zinc-blende InSb in F-43m, on the r2SCAN+rVV10 structure by B3LYP -> calculated minimum direct band gap 0.44 eV [expt.: band gap = 0.17 eV (sphalerite, 300 K, direct)]
rock-salt NaBr in Fm-3m, on the r2SCAN+rVV10 structure by QSGW with the vertex -> calculated minimum direct band gap 7.40 eV [expt.: band gap = 7.1 eV]
K₂Au₂SnS₄ in P1̄ by PBE0 (remark: it relaxed far from the starting structure) -> calculated minimum direct band gap 4.10 eV
orthorhombic Ag₂CrO₄ by vdW-DF2 -> calculated minimum direct band gap 1.43 eV
La3CuO2S3 in Pnma, on the r2SCAN structure by HISS -> calculated minimum direct band gap 2.17 eV
AlO(OH) in Pmn21 by HSEsol -> calculated minimum direct band gap 8.10 eV
wurtzite MgTe in P6₃mc, after r2SCAN+rVV10 structural relaxation by HISS -> calculated minimum direct band gap 3.77 eV [expt.: band gap = 3.49 eV (β, wurtzite, direct)]
Li₂SO₄·H₂O in P2₁, using the r²SCAN-relaxed structure by HSE06 with spin-orbit coupling -> calculated minimum direct band gap 7.70 eV
γ-Sn₃N₄ by HSE06 -> calculated minimum direct band gap 1.79 eV [expt.: band gap = 1.6 eV (γ, spinel, direct, approximate)]
marcasite-type RuSb₂ by r²SCAN -> calculated minimum direct band gap 0.57 eV [expt.: smallest direct gap = 0.79 eV (orthorhombic marcasite-type, single crystal, along c, infrared reflectivity)]
Tl₄Ta₂S₁₁ in P1̄, after r2SCAN+rVV10 structural relaxation by an optimally tuned hybrid with spin-orbit coupling -> calculated minimum direct band gap 2.38 eV
Pb3Bi(PO4)3 in Cc, on the r2SCAN structure by evGW0 -> calculated minimum direct band gap 6.32 eV
tetragonal CsO2 in I4/mmm by B3LYP -> calculated minimum direct band gap 2.70 eV
B20 RuGe by r2SCAN+D4 -> calculated minimum direct band gap 0.30 eV [expt.: band gap = 0.15 eV (B20 cubic, ceramic, electrical resistivity)]
ErPdSb in F4̄3m by r2SCAN+D4 (remark: 4f levels left out) -> calculated minimum direct band gap 1.11 eV
Sr2ZnSn2OS6 in P-421m, on the r2SCAN structure by r2SCANh -> calculated minimum direct band gap 3.15 eV [expt.: band gap = 3.52 eV]